First-principles data

| formula | symmetry | system | method | remark | result | measured |
|---|---|---|---|---|---|---|
| Rh2PtNiAl4 | R-3m | - | r2SCAN meta-GGA | - | lattice parameter along the a axis 4.208 Å; unit-cell parameter c 20.65 Å; density ρ 8.925 g/cm^3; nearest-neighbor distance averaged over all atoms 2.526 Å; min. Al–1NN distance 2.494 Å; maximum first-shell bond length around aluminum 3.082 Å | - |
| Al₂Ga₂B₂Sb₃P₃ | C2 | - | DFT (PBEsol) | doubtful: the gap is so narrow that the bands may be inverted | average electron effective mass 0.28 m_0 | - |
| Bi4Se4I3Cl | Cm | - | r2SCAN+D3(BJ) | - | formation energy -0.65 eV/atom | - |
| PtTi₂Si₂ | P4/mbm | - | HSE06 hybrid DFT | - | electronic density of states near the Fermi level (within about 0.2 eV) 0.402 states/eV per atom | - |
| InAl₂P₂Bi | I-4m2 | using the InAl₂P₂Sb cell parameters | HSE06 hybrid DFT | - | computed bandgap 1.21 eV | - |
| WMo3Te8 | Imm2 | +3% biaxial strain in the (010) plane, other dimensions held | r2SCAN+rVV10 | - | E_strain 22.12 meV atom⁻¹; mean biaxial stress (tension positive) 4.343 GPa | - |
| Pt₃Zr₃Ge₂C | I-4m2 | - | rev-vdW-DF2 | - | average electron effective mass 0.14 m_0 | - |
| cinnabar CdTe | P3121 | +2.4% biaxial strain in the (10-10) plane | Stillinger-Weber (force field) | - | lowest zone-centre optic mode frequency (negative when imaginary) -25.85 cm^-1 | - |
| NiRh₃Ca₂ | R-3m | +2% axial strain along [1-100] at fixed cross-section | r2SCAN meta-GGA | - | electronic density of states near the Fermi level (within about 0.2 eV) 0.830 states/eV per atom; E_strain 4.222 meV atom⁻¹; uniaxial normal stress (compression negative) 3.939 GPa | - |
| ZnYSbS | R-3m | - | HLE17 | - | average electron effective mass 0.11 m_0 | - |
| chalcopyrite ZnSiAs₂ | - | - | HSE06 hybrid DFT | - | V/N 21.7 Å³/atom | - |
| Sn₂AlYMg | P3m1 | using the MgYAlGe₂ cell parameters | DFT (PBEsol) | without LO-TO splitting | maximum zone-center phonon frequency (no LO-TO splitting) 323 cm^-1 | - |
| PtTa | P4/nmm | under biaxial strain of +3% in the (100) plane | PET-OMat-S (machine-learned potential) | without LO-TO splitting | maximum zone-center phonon frequency (no LO-TO splitting) 179 cm^-1 | - |
| GaInSc₄N₆ | P2/m | - | HSE06 hybrid DFT | - | computed bandgap 1.99 eV | - |
| Sb₂Ga₂AlN₅ | R3m | - | r2SCAN meta-GGA | doubtful | formation energy -0.11 eV/atom | - |
| CdAg₂GeTe₄ | I-4 | - | r2SCAN meta-GGA | - | V/N 32.3 Å³/atom | - |
| Zn₂Cd₃Te₅ | R3m | ε_[11-20] = +1.5%, uniaxial | HSEsol | - | computed bandgap 1.56 eV | Zn0.40Cd0.60Te (alloy, F-43m): band gap 1.84 eV (film, 4.5 K, exciton photoluminescence plus binding energy) |
| CdAg₃ | Pm-3m | using the Ag₃In cell parameters | WC | - | lowest zone-centre optic mode frequency (negative when imaginary) 104.6 cm^-1 | - |
| KGeO6I | P312 | +1.2% uniaxial strain along [1-100] | PBEsol0 | - | computed direct gap E_g,dir 5.730 eV; E_strain 1.073 meV atom⁻¹; uniaxial normal stress (compression negative) 2.006 GPa | - |
| BiSnInAu₃ | R3 | strained +5.4% in shear between [11-20] and [1-100] | HISS+SOC | - | computed bandgap 0.00 eV | - |
| VCuPd2 | I-4m2 | - | HSE06 hybrid DFT | - | computed bandgap 0.00 eV | - |
| Cd3Pt4Li | I4/mmm | - | HSE06 hybrid DFT | - | computed bandgap 0.00 eV | - |
| BeZn3Te4 | Pm | - | MACE-MPA-0 (machine-learned potential) | - | formation energy -0.45 eV/atom | - |
| AlCuMo₆ | Pm-3 | - | DFT (PBEsol) | doubtful | electronic density of states near the Fermi level (within about 0.2 eV) 0.610 states/eV per atom | - |